Calculations on Ta<sub>2</sub>VN<sub>3</sub> (R32) with rev-vdW-DF2 yield an E<sub>f</sub> of -1.33 eV per atom. With PET-OMat-S (machine-learned potential), we obtain for Hf3Sn3N8 (R-3m) (remark: without LO-TO splitting) an ω<sub>max</sub>(Γ) of 772 cm⁻¹. With PBE+D3(BJ), we obtain for Mo2Se3Te (Imm2) (-0.75% biaxial strain in the (010) plane) an a-axis lattice constant of 3.308 Å, a unit-cell edge length b of 26.17 Å, a cell length c of 5.719 Å, a ρ of 7.465 g/cm^3, an average nearest-neighbor distance of 2.555 Å and a shortest bond length from Se to its first coordination sphere of 2.519 Å. With PBE+D3(BJ), we obtain for SiC (silicon carbide) (P3m1) (remark: doubtful: it includes the strain energy of another functional's geometry) an E − E(P63mc) of 1.00 meV/atom. With PBE, we obtain for LiAg3O2 (Ibam) (+2% biaxial strain in the (001) plane) a cell volume per atom of 14.9 Å3/atom. In experiments on unstrained LiAg3O2 (Ibam), the volume is 14.10 Å³/atom (diffraction). Calculations on GaAlS<sub>3</sub> (R-3) with PBE yield a CBM effective mass of 0.13 mₑ. With PBE+D3(BJ), we obtain for WMoO<sub>4</sub> (P-6m2) a hole conductivity effective mass (directional harmonic mean) of 0.494 mₑ, a Voigt–Reuss–Hill shear modulus of 58.79 GPa, a Young's modulus (Voigt–Reuss–Hill average) of 149.0 GPa, an elastic stiffness c11 of 501.8 GPa and an elastic stiffness c12 of 173.4 GPa. With PBE, we obtain for NiS3 (Pmmm) a cell volume per atom of 14.6 Å3/atom. Calculations on fluorite silica with rigid-ion Morse (force field) (remark: doubtful) yield an E − E(Pna21) of 1138 meV/atom. Calculations on TiRh (P4/mmm) (+3.6% biaxial strain in the (001) plane) with r2SCAN yield a cell volume per atom of 14.9 Å3/atom. Experiment gives unstrained TiRh (P4/mmm) a volume of 14.95 Å³/atom (diffraction). With LDA, we obtain for BiAlO3 (R3m) (+1.2% biaxial strain in the (0001) plane) a cell volume per atom of 10.9 Å3/atom. Calculations on Zn<sub>2</sub>SeTe (R3m) with PBE+D4 (remark: without LO-TO splitting) yield an ω<sub>max</sub>(Γ) of 213 cm⁻¹. Calculations on Fe<sub>2</sub>BSb (P2<sub>1</sub>) with PBE yield a density of electronic states g(E) within roughly 0.2 eV on either side of the Fermi level of 0.669 states/eV per atom, a spin polarization P close to the Fermi level of -39.87 % and a maximum local spin moment of 2.316 Bohr magnetons. With PBEsol, we obtain for LiBiHf2O6 (I-42m) a computed band gap of 2.29 eV. With PBE, we obtain for PbSnNSb (P3m1) a ρ of 7.890 g/cm^3, an average nearest-neighbor distance of 2.448 Å, an a-axis lattice constant of 3.429 Å, a cell length c of 9.541 Å and an average distance from the Sn site to its 3 nearest neighbors of 2.169 Å. Calculations on cubic perovskite thallium manganese fluoride (+2.25% strain along [001], no Poisson relaxation) with r2SCAN (remark: doubtful) yield a CBM effective mass of 0.48 mₑ. Calculations on HfSnS<sub>3</sub>O (Cm) (uniaxial [010] strain of +3.6%) with PET-OMat-S (machine-learned potential) yield a cell volume per atom of 21.8 Å3/atom. Calculations on rock-salt KCl (Fm-3m) with PBE+D3 (remark: without LO-TO splitting) yield an ω<sub>max</sub>(Γ) of 120 cm⁻¹. In the lab, KCl (Fm-3m) shows a highest zone-centre phonon of 145.4 cm⁻¹. With HSE06, we obtain for rock salt chromium nitride (remark: not the ground state) a maximum local spin moment of 2.819 Bohr magnetons. Experimentally, it has an ordered moment of 2.4 μB (for Cr, in the orthorhombic phase below the Néel point, by neutron diffraction). With HSE06@PBE, we obtain for thortveitite-type indium germanate (C2/m) (+1.5% biaxial strain parallel to (001)) a computed minimum direct energy gap of 3.626 eV. When unstrained In2Ge2O7 (C2/m) is measured, the band gap is 4.43 eV. Calculations on AuGa<sub>3</sub> (Amm2) (applied [010]–[100] shear of +4.5%) with PBEsol yield an average nearest-neighbor distance of 2.685 Å, a shortest bond length from Ga to its first coordination sphere of 2.677 Å and a largest Ga–ligand distance in the first coordination shell of 3.059 Å. Calculations on Zr3Ta3Sn4 (Amm2) with PBE yield a ρ of 10.12 g/cm^3, an average nearest-neighbor distance of 2.849 Å, an a-axis lattice constant of 3.708 Å, a unit-cell edge length b of 10.65 Å, a cell length c of 10.73 Å and a mean distance between the Sn site and its first-shell neighbors of 2.991 Å. With MACE-MPA-0 (machine-learned potential), we obtain for NbMoC (P4/nmm) an elastic stiffness c44 of 116.8 GPa, a Poisson's ratio (Hill) of 0.299, a longitudinal wave velocity of the polycrystalline aggregate of 7.333 km s⁻¹, an isotropic aggregate V<sub>S</sub> of 3.926 km s⁻¹ and an elastic Debye temperature θ<sub>D</sub> of 553.1 K. With PET-MAD-S 1.6 (machine-learned potential), we obtain for SnGeO4 (I41md) (+1.5% biaxial strain in the (001) plane) a cell volume per atom of 11.0 Å3/atom. Calculations on Pd<sub>2</sub>Ni<sub>2</sub>SiGe<sub>3</sub> (Pm) (under biaxial strain of -3% in the (001) plane, other dimensions fixed) with PBE yield an average nearest-neighbor distance of 2.357 Å, a shortest bond length from Ni to its first coordination sphere of 2.251 Å and a largest Ni–ligand distance in the first coordination shell of 2.945 Å. Calculations on fluorite thorium dioxide (-1% biaxial strain parallel to (001)) with r2SCANh+SOC yield a computed band gap of 5.80 eV. Experimentally, unstrained ThO2 (Fm-3m) has a band gap of 5.75 eV. Calculations on In<sub>3</sub>GaAsSb<sub>3</sub> (Pmm2) (applied [100]–[010] shear of +3.6%) with r2SCAN yield a strain energy of 2.100 meV/atom and a shearing stress of 0.603 GPa. Calculations on TlPbI<sub>3</sub> (thallium lead iodide) (Pm-3m) (external pressure of 2 GPa) with MS2 (remark: without LO-TO splitting) yield an ω<sub>max</sub>(Γ) of 116 cm⁻¹. Calculations on Ba<sub>4</sub>Ta<sub>2</sub>O<sub>9</sub> (P6<sub>3</sub>/m) (+1.2% biaxial strain parallel to (0001)) with PBEsol yield a strain energy of 2.344 meV/atom and a mean in-plane stress σ<sub>∥</sub> (positive = tensile) of 1.765 GPa. With LDA, we obtain for PbF2 (P41212) a computed minimum direct energy gap of 4.084 eV. As measured, PbF2 (cubic, Fm-3m) has a band gap of 5.0 eV. With PBE+D3(BJ), we obtain for WS2 (P63/mmc) (+3.6% biaxial strain in the (0001) plane) (remark: without LO-TO splitting) an ω<sub>max</sub>(Γ) of 420 cm⁻¹. Measurements on unstrained WS2 (P63/mmc) find a highest zone-centre phonon of 438.3 cm⁻¹ (powder, 300 K, infrared reflectance). With PET-OMat-S (machine-learned potential), we obtain for CsCl-type NiMn an elastic stiffness c44 of 98.51 GPa.